Computed values

r2SCAN+U run on LiMgVF7 [C2] (remark: the magnetic order is undecided) finished: largest atomic moment = 0.77 μB, magnetisation = 0.11 T, lead of parallel spins over the best other order = 0.0 meV per magnetic atom
r2SCAN run on sodium copper trifluoride [Pnma] finished: net magnetic moment = 0.00 μB per atom
r2SCAN run on Re2RuB2 [P63/mmc] finished: bulk modulus = 354 GPa
r2SCAN linear response, mean field run on LaFeN2 [P3121] finished: mean-field Néel temperature by linear response = 2393 K
r2SCAN run on Ca2Ni4Zn13 [R3m] finished: net magnetic moment = 0.00 μB per atom
r2SCAN run on thallium hexachloroplatinate [Fm-3m] finished: bulk modulus = 19 GPa
r2SCAN run on NaMgBe3F9 [R3] finished: net magnetic moment = 0.00 μB per atom
r2SCAN+U run on thortveitite-type manganese pyrovanadate finished: largest atomic moment = 4.13 μB, magnetisation = 0.83 T, lead of parallel spins over the best other order = 1 meV per magnetic atom [lab value: Mn2V2O7 (alpha, triclinic, P-1): ordered moment = 5.19 μB (single crystal, for Mn, 4 K, single-crystal neutron diffraction refinement)]